Simulation summary

Q: What does DD-r2SCANH with spin-orbit coupling give for AgMg2GaTe4 (space group I-42m)?
A: The calculated electronic band gap is 2.32 eV.

Q: What does r2SCAN give for BaSr3Ti4O12 (space group P4/mmm)?
A: The E<sub>f</sub>(V_O) at the surface is 4.79 eV.

Q: What does r2SCAN give for Ni<sub>7</sub>Ge (space group No. 225)?
A: The net spin moment is 0.47 Bohr magnetons per atom.

Q: What does PBEsol give for the (100) surface plane of Ti3AuN (space group Pm-3m, no. 221)?
A: The γ<sub>surf</sub> is 2.20 J m-2.

Q: What does r2SCAN give for Rb<sub>3</sub>AlO<sub>3</sub> (space group No. 12)?
A: The net spin moment is 0.00 Bohr magnetons per atom.

Q: What does r2SCAN give for Ba<sub>24</sub>Sr<sub>11</sub>LuO<sub>36</sub> (011) (space group No. 47)?
A: The γ<sub>surf</sub> is 0.40 J m-2.

Task: estimate the r2SCAN result for YAg<sub>2</sub>Zn<sub>3</sub> (space group No. 191).
Answer: formation energy -0.28 eV per atom

Task: estimate the r2SCAN+U result for Y<sub>16</sub>Mo<sub>15</sub>SbO<sub>48</sub> (space group No. 2).
Answer: shear modulus G 69 GPa and E 183 GPa

Q: What does r2SCAN give for MnHf<sub>15</sub>O<sub>32</sub> (001) (space group No. 1)?
A: The γ<sub>surf</sub> is 1.69 J m-2.

Task: estimate the r2SCAN result for Y<sub>2</sub>Co<sub>3</sub>Si (0001) (space group No. 166) (non-spin-polarized).
Answer: work function Φ 2.55 eV

Q: What does r2SCAN give for AgGe<sub>2</sub>SbTe<sub>4</sub> (space group No. 6)?
A: The cell volume per atom is 28.3 Å^3/atom.

Q: What does r2SCAN give for CsNdZnTe3 (space group Cmcm) (remark: 4f moments left out)?
A: The net spin moment is 0.00 Bohr magnetons per atom.

Task: estimate the r2SCAN result for Ca<sub>2</sub>Rh<sub>5</sub>B<sub>4</sub> (space group No. 69).
Answer: net spin moment 0.00 Bohr magnetons per atom

Task: estimate the r2SCAN result for ordered Cd<sub>0.125</sub>Zn<sub>0.875</sub>O (space group No. 8).
Answer: formation energy -1.56 eV per atom

Task: estimate the r2SCAN result for TlCaCl<sub>3</sub> (space group No. 63).
Answer: calculated electronic band gap 4.59 eV

Task: estimate the r2SCAN result for Ba2BiInO6 (space group Fm-3m).
Answer: cell volume per atom 15.2 Å^3/atom

Task: estimate the r2SCAN result for the Mg interstitial (Mg<sub>i</sub>) in CuGa<sub>5</sub>O<sub>8</sub> (space group No. 216) (remark: with one Ga atom pushed out of its site, with the framework broken).
Answer: binding energy for single-Mg insertion -0.25 eV

Task: estimate the r2SCAN result for FeCo5 (space group P-62m).
Answer: maximum atomic magnetic moment μ<sub>max</sub> 2.85 μ_B, net magnetization 2.06 T, absolute value of the spin polarization at E<sub>F</sub> 77 % and E(lowest non-FM order) − E(FM) 137 meV per magnetic atom

Task: estimate the PBEsol result for Y<sub>2</sub>Cu<sub>2</sub>Zn (001) (space group No. 71).
Answer: γ<sub>surf</sub> 1.30 J m-2

Task: estimate the r2SCAN result for HfTa<sub>3</sub>C<sub>2</sub> (space group No. 164).
Answer: shear modulus G 140 GPa and E 349 GPa

Q: What does r2SCAN give for Zr<sub>7</sub>Pd<sub>3</sub> (10-10) (space group No. 186)?
A: The γ<sub>surf</sub> is 1.57 J m-2.

Task: estimate the the study of doping limits (r2SCAN, against HSE06's band edges) result for Ga2SnTe (space group I-42d).
Answer: n-type dopability limit below the conduction-band minimum (CBM) 0.053 eV and E<sub>F</sub> − E<sub>V</sub> at the p-type doping limit -0.13 eV

Task: estimate the r2SCAN result for LiSc<sub>32</sub>N<sub>32</sub> (space group No. 215) (non-spin-polarized).
Answer: formation energy -2.11 eV per atom

Q: What does PBEsol give for HfGe (space group No. 62)?
A: The incompressibility is 140 GPa.

Q: What does HSE06 give for ScSe2S (space group Cmcm)?
A: The calculated electronic band gap is 0.00 eV.

Task: estimate the r2SCAN result for Mn<sub>2</sub>Pt<sub>5</sub>Ge (space group No. 65).
Answer: net spin moment 0.00 Bohr magnetons per atom

Q: What does HSE06 give for NaCdAsO<sub>4</sub> (space group No. 62)?
A: The calculated electronic band gap is 4.06 eV.

Task: estimate the r2SCAN result for the He interstitial (He<sub>i</sub>) in Zr<sub>5</sub>N<sub>2</sub> (space group No. 15).
Answer: binding energy for single-He insertion -2.36 eV, ΔV on adding one He atom 4.8 Å^3 and change in the cell's net magnetic moment due to a single helium interstitial 0.00 μ_B

Task: estimate the r2SCAN+rVV10 result for Ce<sub>3</sub>CuSi<sub>2</sub> (space group No. 62).
Answer: calculated electronic band gap 0.00 eV

Q: What does r2SCAN+rVV10 give for DyCrO<sub>3</sub> (space group No. 62)?
A: The cell volume per atom is 10.8 Å^3/atom.
In experiments on DyCrO3 (Pnma), the volume is 10.97 Å³/atom (diffraction).

Task: estimate the r2SCAN result for pyrochlore Y2Ge2O7 (space group Fd-3m) (remark: without LO-TO splitting).
Answer: maximum zone-center phonon frequency (no LO-TO splitting) 753 cm⁻¹

Task: estimate the r2SCAN result for TaSi (space group No. 63) (non-spin-polarized).
Answer: calculated electronic band gap 0.00 eV